DFT results

Ag2Pt [#71], (101) surface, slab: large / BEEF-vdW, on RPBE's structures / E_ads of OH (BEEF-vdW) 0.68 eV / E_ads of OOH (BEEF-vdW) 3.75 eV / ΔE(*OH) − ΔE(*OOH) from DFT with BEEF-vdW -3.07 eV
CoGa5Nb [#123] / r2SCAN meta-GGA / total magnetic moment per atom 0.00 μB per atom
Ca4(CN2)N2 [P-1] / HSE06 hybrid DFT / theoretical band gap E_g 2.75 eV
Be8HgSe12Zn3 [#8] / r2SCANh / theoretical band gap E_g 3.02 eV
La3Mg3Ni2Zn [P-62m] / DFT (PBEsol) / elastic shear modulus 24 GPa / modulus of elasticity 63 GPa
BGaO4Zn [#62] / r2SCAN meta-GGA / theoretical band gap E_g 3.40 eV
PtSi2 [#58] / r2SCAN meta-GGA / density 8.70 g/cm^3 / energy relative to the most stable decomposition products 42 meV atom⁻¹ / cohesive energy 5.42 eV/atom / density of states at the Fermi energy 0.33 per eV per atom
nickel oxide [#87] / r2SCAN+U / theoretical minimum direct energy gap 1.56 eV [expt.: NiO (R-3m): band gap 4.0 eV (powder, O K-edge x-ray emission and absorption)]
sulvanite-type copper vanadium telluride / r2SCAN meta-GGA / clamped-ion permittivity ε_∞ computed with the r2SCAN functional 10.09
LaPrNi8Ru2 [Pmma] / r2SCAN meta-GGA / density 8.88 g/cm^3 / energy relative to the most stable decomposition products 49 meV atom⁻¹ / density of states at the Fermi energy 0.82 per eV per atom
C4Hf6Pb3 [#194] / DFT (PBEsol) / formation energy -0.72 eV/atom
Hg3Nb2Re4Ti4V2 [#65] / r2SCAN meta-GGA / total magnetic moment per atom 0.00 μB per atom
Pd9SbTi2 [#123] / r2SCAN meta-GGA / V/N 15.3 Å3/atom
CoGeSc [#62] / HSE06 hybrid DFT / density 5.97 g/cm^3 / energy relative to the most stable decomposition products 52 meV atom⁻¹
CaO12Pb2Te2Zn [#147] / r2SCAN+rVV10 / incompressibility 114 GPa
AgHf3Ti6S18 [P-3m1] / r2SCAN meta-GGA / elastic shear modulus 21 GPa / modulus of elasticity 52 GPa